Computed values

With GGA-PBEsol, we obtain for tetragonal Zn5SnSi (P4/mmm) (cell parameters taken from Pd5SnSi) a calculated band gap of 0.00 eV. With GGA-PBEsol, we obtain for Sc2AlN3 (P-3m1) (+2.4% biaxial strain in the (0001) plane) a calculated band gap of 0.28 eV. With GGA-PBEsol, we obtain for rhombohedral CdGa4Sb4Te (R3m) (cell parameters taken from CdGa4Bi4Te) a calculated band gap of 0.00 eV. In experiments on unstrained CdGa4Sb4Te (alloy, F-43m), the band gap is 0.8 eV (300 K, handbook value). Calculations on trigonal MgGeN2 (P3m1) (-1% strain applied along the [0001] axis) with GGA-PBEsol yield a calculated band gap of 0.25 eV. As measured, MgGeN2 (Pna21) has a band gap of 4.28 eV (film, optical transmittance). Calculations on trigonal YAgSe2 (P3m1) (cell parameters taken from YAgS2) with HSE yield a calculated band gap of 2.30 eV. With DFT-LDA, we obtain for tetragonal Ga2PSb (I-42d) a calculated band gap of 0.84 eV. With DFT-LDA, we obtain for tetragonal Ga2CS (P-4m2) (cell parameters taken from Al2CS) a calculated band gap of 0.28 eV. With HSE, we obtain for monoclinic TlSbF4 (C2) a calculated band gap of 5.47 eV. Calculations on monoclinic MoNbW2C2 (Pm) with HSE yield a calculated band gap of 0.00 eV. Calculations on tetragonal AgInSnTe4 (I-4) with HSE yield a calculated band gap of 1.39 eV. Calculations on orthorhombic AsNO (I2_12_12_1) with HSE yield a calculated band gap of 3.91 eV. Calculations on orthorhombic CrNiIrPt (Pmmm) with PBEsol+DMFT yield a calculated band gap of 0.00 eV.